{"formula": "ZrHfSr2O6", "sg": "Fm-3m, cubic", "xc": "DFT (r2SCAN)", "volume [Å³ per atom]": 14}
{"formula": "Ti2Cl5", "sg": "Cm, monoclinic", "xc": "r2SCAN+U+rVV10", "volume [Å³ per atom]": 23}
{"formula": "Fe3Mn3SiP2", "sg": "P-62m, hexagonal", "xc": "DFT (r2SCAN)", "volume [Å³ per atom]": 12}
{"formula": "FeSi-type RuGe", "xc": "DFT (r2SCAN)", "volume [Å³ per atom]": 14}
{"formula": "K2LiLuF6", "sg": "Fm-3m", "xc": "r2SCAN0", "volume [Å³ per atom]": 14}
{"formula": "MgBr2", "sg": "Fd-3m, cubic", "case": "treated as non-magnetic", "xc": "r2SCAN+rVV10", "volume [Å³ per atom]": 26}
{"formula": "FeNa2IO6", "sg": "P-31c, trigonal", "xc": "DFT (r2SCAN)", "volume [Å³ per atom]": 12}
{"formula": "Na3MnF6", "sg": "P21/c", "xc": "r2SCAN+U+rVV10", "volume [Å³ per atom]": 12, "experimental value": "volume = 12.55 Å³/atom (diffraction)"}